PBE+rVV10L predicts that ordered Y3Sc0.5In0.5N4 (P2/m) (+1% equibiaxial strain in (001), other strain components zero) has a calculated Eg of 0.49 eV.
DFT-r2SCAN gives ordered Sn0.5Ge0.5O2 (Pnc2) (+3% equibiaxial strain in (001), other strain components zero) a calculated Eg of 1.26 eV.
optB88-vdW predicts that ordered Sn0.25Ge0.75S (Pm) (uniaxially strained by +0.5% along [100]) has a calculated Eg of 0.39 eV. In experiments on Sn0.25Ge0.75S (Pnma), the band gap is 1.4 eV (nanostructure, diffuse reflectance).
DFT-HSE06 gives YSc2In2N5 (Imm2) a calculated Eg of 2.04 eV.